When GeSe (orthorhombic, Pnma) is measured, the density is 5.6 g/cm³ (298 K). When rock-salt GeSe is calculated with rVV10, the volumetric mass density is 5.323 g/cm³. We ran WC on La$_2$PdCuGe$_2$ in P$\bar{6}$m2 and found that its density of states N(E) averaged over approximately E$_F$ ± 0.2 eV is 0.591 states/eV per atom. When HfZr$_2$Rh$_6$Ga$_3$ in Immm is calculated with optPBE-vdW, the average volume per atom is 15.9 Å3/atom. When ordered Sn$_{0.5}$Ge$_{0.5}$ in Pmna (+2% uniaxial deformation along [010], cell otherwise fixed) is calculated with DFT (r2SCAN), the frequency of the lowest Γ-point optical mode (negative values denote imaginary frequencies) is 40.40 cm-1. When Ti$_2$Ag$_2$Cu$_2$InAl in P$\bar{4}$m2 is calculated with DFT (PBEsol) (remark: without LO-TO splitting), the highest phonon wavenumber at q = 0 (without LO–TO splitting) is 280 cm-1. When RbLi₂As in Fm3̄m is calculated with PET-MAD-S 1.6 (machine-learned potential), the frequency of the lowest Γ-point optical mode (negative values denote imaginary frequencies) is 96.06 cm-1. When Zr$_6$WPt in I4/mmm (at 3 GPa) is calculated with DFT (PBEsol) (remark: without LO-TO splitting), the highest phonon wavenumber at q = 0 (without LO–TO splitting) is 206 cm-1. We ran DFT (r2SCAN) on MoNiSn in P6$_3$/mmc and found that its formation energy from the elements is 0.12 eV/atom. When TiAuCl6 in P-1 (on the lattice of ZrAuCl6) is calculated with rVV10, the net magnetic moment μ is 0.10 Bohr magnetons per atom. We ran DFT (r2SCAN) on BaCuInSn$_2$ in Imm2 and found that its EPC constant λ is 0.372 and its electronic mean free path at T = 300 K is 9.308 nm. We ran DFT (PBEsol) on ScRhNiCd in F$\bar{4}$3m and found that its average volume per atom is 15.3 Å3/atom. We ran optB86b-vdW on MnBi2 in Pnnm (remark: not the ground state) and found that its net magnetic moment μ is 0.89 Bohr magnetons per atom. We ran hybrid DFT (HSE06) on SnAgIn in P4/nmm and found that its density of states N(E) averaged over approximately E$_F$ ± 0.2 eV is 0.339 states/eV per atom. We ran DFT (r2SCAN) on LiAg$_2$NbS$_4$ in P$\bar{4}$2m and found that its formation energy from the elements is -0.84 eV/atom. When ordered Sc$_{0.5}$Al$_{0.5}$N in Pmmn (uniaxial [100] strain of +3%) is calculated with rSCAN, the E$_{strained}$ − E$_{unstrained}$ is 12.56 meV per atom and the uniaxial stress (+ tensile, − compressive) is 13.34 GPa. In experiments on unstrained Cu3TaSe4 (P-43m), the band gap is 2.43 eV (powder, optical absorption). We ran evGW@r2SCAN on Cu3TaSe4 in P-43m (on the lattice of Cu3AsSe4) and found that its calculated energy gap is 0.80 eV. We ran DFT (PBEsol) on ZrVMo in P3m1 (keeping the ZrNbMo lattice) and found that its frequency of the lowest Γ-point optical mode (negative values denote imaginary frequencies) is 117.6 cm-1. When Sb2O5 in C2/c is calculated with hybrid DFT (HSE06), the calculated lowest direct bandgap is 2.464 eV. In experiments on unstrained FeV (Pm-3m), the saturation moment per atom is 0.41 μB (saturation magnetisation). When FeV in Pm-3m (-3% biaxial strain in the (001) plane) is calculated with hybrid DFT (HSE06) (remark: doubtful), the net magnetic moment μ is 0.37 Bohr magnetons per atom. When ScPdAs in F$\bar{4}$3m is calculated with DFT (PBEsol), the frequency of the lowest Γ-point optical mode (negative values denote imaginary frequencies) is 184.6 cm-1 and the signed birefringence (n$_ε$ − n$_ω$) is 0.000. When pyrite-type PtN$_2$ is calculated with HISS, the average volume per atom is 9.0 Å3/atom. We ran hybrid DFT (HSE06) on SnGe$_2$C in R3m ((0001)-plane biaxial strain: +2%) and found that its density of states N(E) averaged over approximately E$_F$ ± 0.2 eV is 0.025 states/eV per atom. We ran r2SCAN+D3(BJ) on ordered Cs$_{0.5}$Rb$_{1.5}$Se in P$\bar{4}$m2 (remark: doubtful: it includes the strain energy of another functional's geometry) and found that its formation energy from the elements is -1.28 eV/atom. When smithsonite (ZnCO$_3$) in R$\bar{3}$c ((11$\bar{2}$0)-plane biaxial strain: -2%) is calculated with DFT (r2SCAN), the calculated lowest direct bandgap is 5.346 eV.